Compound & Space group & Case & Functional & Result & measured \\
\hline
Cs2 Hf1 I6 & Fm-3m & +3% biaxial strain in the (110) plane, other dimensions held & r2SCAN & mean electronic relative permittivity 3.535; long-wavelength refractive index (mean over directions) 1.880 & - \\
wurtzite GaAs & P63mc & - & mBJ & theoretical smallest direct gap 1.509 eV & GaAs (sphalerite, F-43m): band gap 1.43 eV (at Γ) \\
Mn1 Zn3 & P63/mmc & - & PBEsol & volume 13.2 Å³/atom & Mn1 Zn3 (Pm-3m): volume 14.38 Å³/atom (diffraction) \\
CuCoAl2 & I4/mmm & - & PBE & volume 12.4 Å³/atom & - \\